Simulation summary

- cubic ZrAgAu4 (F-43m), on the lattice of ZrAgCu4: PBEsol lowest optical phonon at the zone centre (negative if imaginary) -80.26 cm⁻¹
- hexagonal SrNi2In3 (P6/mmm): PET-OMat-S (machine-learned potential) elastic constant C44 44.75 GPa, Poisson's ratio (Hill average) 0.333, longitudinal speed of sound in a polycrystal 3.761 km/s, transverse speed of sound in a polycrystal 1.882 km/s, elastic Debye temperature 225.6 K
- tetragonal VPd2Au (P4/mmm), +0.75% uniaxial strain along [100]: HISS+SOC density of states within about 0.2 eV of the Fermi level 0.435 states/eV per atom, mean Fermi velocity 6.309 10⁵ m/s, energy relative to the unstrained cell 0.275 meV/atom, uniaxial stress, positive in tension 0.825 GPa
- Sr2PbO4 (Cmce): SevenNet-0 (machine-learned potential) volume 16.7 Å³ per atom [experiment: Sr2PbO4 (Pbam): volume 15.47 Å³/atom (diffraction)]
- orthorhombic InGaB2N4 (Amm2), +3.6% uniaxial strain along [010]: r²SCAN+D3(BJ)-ATM volume 9.4 Å³ per atom
- monoclinic Ba2LaZrO6 (C2/m), -2.4% uniaxial strain along [010]: PBEsol density of states within about 0.2 eV of the Fermi level 0.941 states/eV per atom, energy relative to the unstrained cell 3.748 meV/atom, uniaxial stress, positive in tension -3.128 GPa
- cubic Cd6SnO8 (Fm-3m): PET-OMAD-S (machine-learned potential) bulk modulus 123 GPa
- gamma'-molybdenum monocarbide, at 12 GPa: HISS density of states within about 0.2 eV of the Fermi level 0.244 states/eV per atom